formula & space group & method & average volume per atom [Å3/atom] & lab value \\
\hline
VCo2Pt & R-3m & DFT-r2SCAN & 12.5 & - \\
LiNi3AlO5 & C2/m & DFT-HSE06 & 8.7 & - \\
SrHgO2 & R-3m & DFT-r2SCAN & 20.2 & SrHgO2 (P3221): volume = 20.14 Å³/atom (diffraction) \\
Mg4V2O9 & P-3c1 & r2SCAN+U & 9.9 & - \\
dicalcium lead tetraoxide (Ca2PbO4) & Pbam & r2SCAN+rVV10 & 13.7 & volume = 13.73 Å³/atom (diffraction) \\
ZrCoSn & P-62m & DFT-r2SCAN & 17.6 & volume = 17.48 Å³/atom (diffraction) \\
Hf4BN2 & Cmcm & DFT-r2SCAN & 13.6 & - \\
AlSiTe & R-3m & DFT-r2SCAN & 28.0 & - \\
Ti4TaC4 & I4/m & DFT-r2SCAN & 11.4 & - \\
TlLaSe2 & R-3m & r2SCAN+rVV10 & 31.7 & - \\
LiCaCoF6 & P-31c & DFT-r2SCAN & 11.7 & - \\
arsenopyrite iron arsenide sulfide & - & DFT-r2SCAN & 14.2 & volume = 14.62 Å³/atom (diffraction) \\
Bi6Zn2Ru8O27 & C2 & DFT-r2SCAN & 12.5 & - \\
ordered Hf0.75Zr0.25O2 & P1 & DFT-HSE06 & 11.2 & - \\
orthorhombic caesium perchlorate & - & DFT-r2SCAN & 19.4 & CsClO4 (F-43m): volume = 21.01 Å³/atom (diffraction) \\
ZrFe3Ge2 & P6/mmm & DFT-r2SCAN & 14.6 & - \\
Ag2GeSeS2 & Cmc21 & r2SCAN+rVV10 & 23.1 & - \\
Hf3RuRh4 & Pbam & DFT-PBEsol & 15.8 & - \\
Nd3Th8 & R-3m & DFT-r2SCAN & 32.7 & - \\
SrGa4 & I4/mmm & DFT-r2SCAN & 20.9 & volume = 21.19 Å³/atom (diffraction) \\
diopside (CaMgSi2O6) & C2/c & DFT-r2SCAN & 10.9 & volume = 10.96 Å³/atom (297 K, diffraction) \\
Ir4ZnB3 & Pmmm & DFT-r2SCAN & 11.5 & volume = 11.44 Å³/atom (diffraction) \\
LaMg2Cu2 & C2/m & DFT-r2SCAN & 21.8 & - \\
ordered SnTe0.75Se0.25 & P2/c & r2SCAN+rVV10 & 30.4 & - \\
NbFeB3 & Cmcm & DFT-r2SCAN & 8.8 & - \\
NaInSi2O6 & C2/c & r2SCAN+rVV10 & 11.5 & volume = 11.59 Å³/atom (diffraction) \\
Zn2TiON2 & Cmc2_1 & DFT-r2SCAN & 12.1 & - \\
TaW4Si10 & I4/mmm & DFT-r2SCAN & 13.6 & - \\
Mn12Ge5 & I4/m & DFT-r2SCAN & 15.7 & - \\
Zr3TiO8 & I-42m & DFT-r2SCAN & 11.1 & - \\
Li2Mo3S4 & P1 & DFT-r2SCAN & 16.5 & - \\
Sb2TeSe2 & C2/m & rev-vdW-DF2 & 29.4 & Sb2TeSe2 (R3m): volume = 28.79 Å³/atom (diffraction) \\